Computed values

Li2Pt (P6/mmm) by DFT-r2SCAN → volume 13.3 Å³ per atom [observed: volume 13.52 Å³/atom (diffraction)]
NaSr2AlP3 (C2/m) by DFT-r2SCAN → volume 24.0 Å³ per atom
SrCa2Pd7Pt2 (R-3m, rhombohedral) by DFT-r2SCAN → volume 18.6 Å³ per atom
C12H12CuN4O4 (C2/c) by r2SCAN+rVV10 → volume 9.3 Å³ per atom
Na3Zn2AuO6 (C2/m) by DFT-r2SCAN → volume 11.0 Å³ per atom
Sr3Ca2Ir (C2/c) by r2SCAN+rVV10 → volume 42.1 Å³ per atom
Lu2Co2Al (Immm, orthorhombic) by DFT-r2SCAN → volume 17.5 Å³ per atom
RbKFe2Br8 (P-1, triclinic) by r2SCAN+U+rVV10 → volume 36.0 Å³ per atom
Zn2SnS4 (I-42m, tetragonal) by DFT-r2SCAN → volume 22.5 Å³ per atom
TiMnRuGa (F-43m, cubic) by DFT-r2SCAN → volume 14.0 Å³ per atom
Y4FeAg (C2/c, monoclinic) by DFT-r2SCAN → volume 26.6 Å³ per atom
TlHCl2 (I4/mcm, tetragonal) by r2SCAN+rVV10 → volume 23.7 Å³ per atom
Gd3Cu4Sn4 (Immm, orthorhombic) by DFT-r2SCAN → volume 20.9 Å³ per atom [observed: volume 20.82 Å³/atom (diffraction)]
Mg2Ni5GaB2 (P4/mbm, tetragonal) by DFT-r2SCAN → volume 10.9 Å³ per atom
Co(BrO4)2·6H2O (P-3m1, trigonal) by r2SCAN+rVV10 → volume 9.7 Å³ per atom [observed: volume 10.53 Å³/atom (296 K, diffraction)]
RuIrS4 (P2_1/c, monoclinic) by DFT-r2SCAN → volume 15.2 Å³ per atom